DFT results

* Y2Ga2AlInN6 [P1], -1.5% strain applied along the [001] axis: PET-OMAD-S (machine-learned potential) V/N 13.6 A^3/atom
* FeCoB [Cm], -1.6% strain applied along the [010] axis: PBEsol V/N 8.5 A^3/atom
* B2 ZrRu [Pm-3m]: PBE V/N 17.5 A^3/atom; vs measured: volume 17.21 Å³/atom (diffraction)
* Au2InAl3 [Fmm2]: vdW-DF (remark: doubtful: it relaxed to a cell whose proportions differ from the given one's by over 8%) V/N 20.3 A^3/atom
* Na2TiO3 [C2/c], +1% strain applied along the [001] axis: PBEsol V/N 11.0 A^3/atom
* low cristobalite (silicon dioxide), (001) in-plane biaxial strain of +2.4%: PBEsol V/N 15.8 A^3/atom; vs measured: unstrained SiO2 (P41212): volume 14.35 Å³/atom (diffraction)
* GeSiP2 [P3m1]: PBE+D3(BJ) V/N 22.8 A^3/atom
* W4S5Se3 [Cm], Cm-ordered, unlike-pair fraction 40%: r2SCAN+D3(BJ) V/N 18.9 A^3/atom
* Mo2V2S5Se3 [P3m1], -1.6% uniaxial strain along [1-100]: PBE+D3(BJ) V/N 17.7 A^3/atom
* niobia [Pmm2]: PBEsol V/N 12.3 A^3/atom; vs measured: Nb2O5 (C2/c): volume 11.91 Å³/atom (diffraction)
* PbSi2C3 [P3m1]: PBE V/N 13.0 A^3/atom
* ZrSSe [P3m1]: vdW-DF-cx V/N 23.3 A^3/atom
* Cs2Au2Zr2PN3 [Fmm2]: PET-OMAD-S (machine-learned potential) V/N 26.1 A^3/atom
* Pt6TiSi2 [P-6], (0001) in-plane biaxial strain of -3%: PBE V/N 15.2 A^3/atom
* Re2AgGa [P4/mmm], 2 GPa: r2SCAN V/N 14.8 A^3/atom
* Mo3CrCN3 [Pm], 6 GPa: PBE V/N 9.6 A^3/atom
* CsCl-type SiRu, (001) in-plane biaxial strain of +0.8%: AM05 V/N 12.5 A^3/atom
* Mg2LaTaO6 [P4/mmm]: SevenNet-l3i5 (machine-learned potential) V/N 15.2 A^3/atom
* diamond cubic silicon [Fd-3m]: PET-OMat-S (machine-learned potential) V/N 20.4 A^3/atom; vs measured: volume 20.02 Å³/atom (300 K, diffraction)
* magnesium metastannate [R32]: PET-OMat-S (machine-learned potential) V/N 11.7 A^3/atom
* W3Ge2Si4 [Cm]: LDA V/N 13.7 A^3/atom
* TlKMnF4 [I4mm]: PBEsol+U V/N 16.8 A^3/atom
* ScZnInO4 [R3m], (0001) in-plane biaxial strain of +1%: SevenNet-l3i5 (machine-learned potential) V/N 13.2 A^3/atom
* hcp zinc, 6 GPa: PET-OMAD-S (machine-learned potential) (remark: doubtful: it relaxed to a cell whose proportions differ from the given one's by over 8%) V/N 13.1 A^3/atom; vs measured: Zn (P63/mmc) at ambient pressure: volume 15.21 Å³/atom (diffraction)
* sulvanite copper niobium selenide [P-43m]: PBEsol V/N 22.3 A^3/atom
* t-tellurium, +1.2% strain applied along the [0001] axis: PBE V/N 35.1 A^3/atom; vs measured: unstrained Te (P3121): volume 33.94 Å³/atom (diffraction)
* Co3SeSn2S [R3m]: PET-OMat-S (machine-learned potential) V/N 16.3 A^3/atom
* MoAg [Cmmm]: PET-MAD-S 1.6 (machine-learned potential) V/N 16.5 A^3/atom
* La2YLuO6 [P3m1], +0.5% strain applied along the [0001] axis: PBE V/N 15.1 A^3/atom
* Mg2In3As3 [P4mm]: LDA V/N 21.4 A^3/atom
* K2TaNbO6 [Pm], +4.5% uniaxial strain along [001]: PBEsol V/N 13.0 A^3/atom
* GaAlAsSb [Pmm2]: PBEsol V/N 25.8 A^3/atom